Simulation summary

Q: What does r2SCAN+U give for orthorhombic RuCr2BaO6 in Ama2?
A: The volume is 14 Å³ per atom.

Q: What does r²SCAN give for monoclinic CoSr2Se4 in P21/c?
A: The volume is 26 Å³ per atom.

Task: estimate the r2SCAN+U result for Ni2MnFeH2Te2O12 in P21.
Answer: volume 10 Å³ per atom

Task: estimate the HSE06+D3 result for hexagonal BN in P63mc.
Answer: volume 6 Å³ per atom
Experimentally, BN (F-43m) has a volume of 5.91 Å³/atom (diffraction).

Task: estimate the r2SCAN+rVV10 result for monoclinic Sn2Cu3O5 in P21/c.
Answer: volume 11 Å³ per atom

Task: estimate the r²SCAN result for C54 TiGe2 in Fddd (without spin polarization).
Answer: volume 16 Å³ per atom
As measured, TiGe2 (Fddd) has a volume of 15.97 Å³/atom (diffraction).

Q: What does r2SCAN+U give for orthorhombic TiMnO4 in Pmn21?
A: The volume is 10 Å³ per atom.

Task: estimate the r²SCAN result for orthorhombic AlNi3Mn4 in Imm2.
Answer: volume 12 Å³ per atom